First-principles data

DFT (r2SCAN) predicts that the interphase boundary between Au and Os has an excess energy per unit interface area of 1.50 J m⁻² and a work of separation W_sep of 2.59 J m⁻².
r2SCAN+rVV10 predicts that P42/mnm TiO2(100) on R-3c Ba3W2O9(11-20) has a work of separation of 0.688 J m⁻², a minimum distance across the interface d_min of 1.76 Å and a dipole-induced potential shift at the interface of 2.35 eV.
r2SCAN+rVV10 predicts that Pm-3n Nb3Te (111) with a P-62m Pt2Ge (10-10) overlayer has a work of separation of 4.30 J m⁻², a minimum distance across the interface d_min of 2.67 Å and a work function of the film minus that of the substrate of 1.51 eV.
DFT (r2SCAN) gives Cr3Si (trichromium silicide) (#223) an atomic volume of 11.5 Å³/atom. Measurements on it find a volume of 11.81 Å³/atom (diffraction).
DFT (r2SCAN) gives RbBaZnBO4H4F4 (#82) an atomic volume of 13.2 Å³/atom.
r2SCAN+rVV10 with HSE06 band edges gives R-3c AlF3 (10-14) grown on P4_2/mnm ZnF2 (110) a barrier height for holes going from the film to the substrate of -1.61 eV and a barrier height for electrons going from the substrate to the film of 2.99 eV.
r2SCAN+rVV10 with HSE06 band edges gives F-43m CdTe (100) grown on P2_1/c ZrO2 (11-1) a barrier height for holes going from the film to the substrate of 3.17 eV and a barrier height for electrons going from the substrate to the film of -0.738 eV.
dielectric-dependent PBE0 predicts that amorphous Si0.8Sc0.2O1.16N0.5 on 4H-SiC (remark: a learned potential made the glass) has a theoretical Eg (insulator) of 6.38 eV.
r2SCAN+rVV10 predicts that Fm-3m Tl2PtCl6 (111) with a Fm-3m K2PtCl6 (111) overlayer has a work of separation of 0.368 J m⁻², a minimum distance across the interface d_min of 3.42 Å and a dipole-induced potential shift at the interface of -0.294 eV.
r2SCAN+rVV10 gives I4_1/amd ThSiO4 (110) with a P4/mbm RbAlF4 (100) overlayer a work of separation of 1.13 J m⁻², a minimum distance across the interface d_min of 1.82 Å and a dipole-induced potential shift at the interface of -0.956 eV.
r2SCAN+rVV10 gives Pca2_1 Bi2MoO6 (100) with a P4_2/mnm ZnF2 (100) overlayer a work of separation of 1.26 J m⁻², a minimum distance across the interface d_min of 1.92 Å and a dipole-induced potential shift at the interface of 0.489 eV.
r2SCAN+rVV10 gives Cmcm Hf3AlN (001) with a P6_3/mmc TaS2 (0001) overlayer, fit 3 a work of separation of 2.39 J m⁻², a minimum distance across the interface d_min of 2.41 Å and a work function of the film minus that of the substrate of 2.40 eV.
r2SCAN+rVV10 predicts that F-43m ZnTe (111)B with an I4/mmm In (101) overlayer, fit 2 has a minimum distance across the interface d_min of 2.64 Å and a dipole-induced potential shift at the interface of -1.09 eV.
DFT (r2SCAN) predicts that InRhRuHf (#216) has a ρ of 12.50 g/cm3, an atomization energy per atom of 5.87 eV per atom and a density of states at the Fermi level of 0.101 per eV per atom.
r2SCAN+rVV10 predicts that Pm-3m CsPbCl3 (100) with a Fm-3m RbF (100) overlayer has a work of separation of 0.388 J m⁻², a minimum distance across the interface d_min of 2.63 Å and a dipole-induced potential shift at the interface of -1.58 eV.
r2SCAN+rVV10 predicts that Fm-3m CaS (100) with a P6_222 NbGe2 (10-10) overlayer has a minimum distance across the interface d_min of 2.50 Å and a dipole-induced potential shift at the interface of 1.03 eV.
r2SCAN+rVV10 with HSE06 band edges predicts that Fm-3m BaSe (100) grown on Fm-3m Mg2Sn (110), fit 2 has a barrier height for holes going from the film to the substrate of -2.06 eV and a barrier height for electrons going from the substrate to the film of 0.569 eV.
DFT (PBEsol) predicts that Nb2IrB2 (Cmmm) has a modulus of rigidity of 161 GPa and a Young's modulus of 409 GPa.
r2SCAN+rVV10 with HSE06 band edges predicts that the single-layer PtSe2/Cr (110) interface (remark: the sheet didn't stay whole; this method failed a lab check: a barrier's change between two contacts, against spectra) has a φBn of 1.27 eV and a φBp of 0.473 eV.
r2SCAN+rVV10 gives Pnma Sr3SiO (100) with a Pm-3m KMgF3 (110) overlayer a work of separation of 0.551 J m⁻², a minimum distance across the interface d_min of 2.51 Å and a dipole-induced potential shift at the interface of -0.278 eV.
DFT (r2SCAN) gives Ta4CuNa3O12 (#6) a minimum coincidence cell area A_min on Si(001) (misfit ≤ 2%) of 30 Å² and an in-plane strain for the best simple epitaxial match to the silicon (001) substrate of 0.2 %.
r2SCAN+rVV10 with HSE06 band edges gives F-43m InP(111)A on P63/mmc InSe(0001), fit 2 a barrier height for holes going from the film to the substrate of 1.01 eV and a barrier height for electrons going from the substrate to the film of 1.27 eV.
r2SCAN+rVV10 with HSE06 band edges predicts that a P6_3/m Ti3Se4 (10-10)/Fm-3m SrF2 (111) Schottky contact (remark: this method failed a lab check: a barrier's change between two metals on one substrate) has a φBn of 2.10 eV and a φBp of 6.97 eV.
DFT (r2SCAN) predicts that MnB (manganese monoboride) (#141) has a ρ of 6.50 g/cm3, a formation energy ΔEcp relative to the most competing phases of 12 meV/atom, an atomization energy per atom of 5.17 eV per atom and a density of states at the Fermi level of 0.29 per eV per atom. In experiments on MnB (Pnma), the density is 6.2 g/cm³ (288 K).